First-principles data

As measured, CuAlCl4 (P-42c) has an optical gap of 4.39 eV (powder, diffuse reflectance).
Q: What does DFT-HSE06 give for CuAlCl4 (Pmn21)?
A: The calculated band gap is 4.62 eV.

Task: estimate the r2SCAN+D4 result for LuCl3 (lutetium(III) chloride) (Pnma).
Answer: volume 23.8 Å3/atom

Q: What does r2SCAN+D3 give for (H3O)MgF3·6H2O (Pc)?
A: The ΔH_f is -1.41 eV/atom.

Task: estimate the DFT-r2SCAN result for NaRh4As3 (P4/mmm).
Answer: G-modulus 58 GPa and Young's modulus 150 GPa

Q: What does r2SCAN+U give for VCdO3 (Pnma)?
A: The mass density is 5.22 g/cm³ and the decomposition energy (negative if stable) is -14 meV/atom.

As measured, CsCdCl3 (P63/mmc) has a refractive index of 1.75 (at 589 nm, along c, grain immersion in white light).
Q: What does r2SCAN, of the electrons alone, at long wavelengths give for CsCdCl3 (caesium cadmium chloride) (P4/mmm)?
A: The refr. index is 1.779 and the linear birefringence is 0.038.

Q: What does DFT-r2SCAN give for Heusler InNi2Mg?
A: The mass density is 7.44 g/cm³, the crystal binding energy relative to isolated atoms is 3.54 eV/atom and the density of states at the Fermi energy is 0.569 per eV per atom.

Task: estimate the DFT-r2SCAN result for KCu2Te2 (P63/mmc).
Answer: ΔH_f -0.45 eV/atom

Q: What does DFT-HSE06 give for CoRbF4 (P4/mbm)?
A: The total magnetic moment per atom is 0.00 μ_B/atom.

Q: What does r2SCAN+U give for FeBaTeO6 (P312) (remark: the magnetic order is undecided)?
A: The total magnetic moment per atom is 0.44 μ_B/atom.

Task: estimate the DFT-PBE result for EuP2N4 (I-4).
Answer: G-modulus 64.5 GPa and Young's modulus 166 GPa

Experimentally, SnO2 (P42/mnm) has a band gap of 3.7 eV (n-type).
Task: estimate the r2SCAN+rVV10 result for SnO2 (stannic oxide) (Pnma).
Answer: calculated minimum direct band gap 2.19 eV

In the lab, Li2RhGa (F-43m) shows a volume of 13.72 Å³/atom (diffraction).
Task: estimate the DFT-r2SCAN result for Li2RhGa (F-43m).
Answer: volume 13.1 Å3/atom

Task: estimate the optB86b-vdW result for AgLi2I3 (P-3m1).
Answer: total magnetic moment per atom 0.00 μ_B/atom

Q: What does DFT-PBE give for Pt2MgLaSi (P4/nmm)?
A: The total magnetic moment per atom is 0.00 μ_B/atom.

Task: estimate the HSEsol result for Si2As2Se7 (Imm2).
Answer: total magnetic moment per atom 0.00 μ_B/atom

Q: What does DFT-r2SCAN give for FeSc2Si2 (Immm)?
A: The ΔH_f is -0.67 eV/atom.

Measurements on FeO(OH) (Pnma) find a formation enthalpy of -560 kJ/mol (powder, 298.15 K, transposed temperature drop calorimetry).
Q: What does r2SCAN+U give for FeO(OH) (ferric oxyhydroxide) (Cm)?
A: The ΔH_f is -1.35 eV/atom.

Task: estimate the DFT-PBEsol result for TiH (titanium monohydride) (Ibam).
Answer: ΔH_f -0.42 eV/atom

Q: What does the Hubbard-I limit (on PBEsol, with multiplets scaled to measurement) give for Eu2CaH6 (P-62m)?
A: The valency of the f-element ion within the Hubbard-I approximation is 2.

Q: What does DFT-r2SCAN give for Li2Fe(SO4)2 (C2)?
A: The ΔH_f is -1.72 eV/atom.

Task: estimate the DFT-PBE result for Ni2Ta (Fddd).
Answer: total magnetic moment per atom 0.00 μ_B/atom

Task: estimate the DFT-PBE result for MnMg2NaTe4 (Pmn2_1).
Answer: ΔH_f -0.57 eV/atom

Task: estimate the DFT-HSE06 result for Pb4SiO4Br4 (P21/c).
Answer: calculated band gap 4.02 eV

Q: What does DFT-r2SCAN give for FeNiGe (P63/mmc)?
A: The largest site-resolved magnetic moment is 2.79 μ_B, the spontaneous magnetization is 0.00 T, the unsigned degree of spin polarisation at E_F is 0.0 % and the energy of the lowest non-ferromagnetic order relative to the ferromagnetic state is -51 meV per magnetic atom.

Q: What does r2SCAN+rVV10 give for Bi2PrO4Cl (P4/mmm)?
A: The ΔH_f is -2.22 eV/atom.

Task: estimate the the filling of voids (a learned potential's choice of filling) result for BiLaCa (I4/mmm) (element: F).
Answer: incorporated F content x (atoms/f.u.) 1

Q: What does rev-vdW-DF2 give for BSF (Amm2)?
A: The ΔH_f is -1.46 eV/atom.

Task: estimate the DFT-r2SCAN result for SbSBr (antimony sulfobromide) (Pnma).
Answer: clamped-ion permittivity ε_∞ computed with the r2SCAN functional 7.34

Task: estimate the DFT-r2SCAN result for BAsO3 (R3).
Answer: ΔH_f -1.86 eV/atom

Task: estimate the r2SCAN+rVV10 result for CuCsO2 (Fd-3m).
Answer: ΔH_f -0.93 eV/atom

Task: estimate the DFT-HSE06 result for LiPbIrF6 (R3).
Answer: calculated band gap 4.17 eV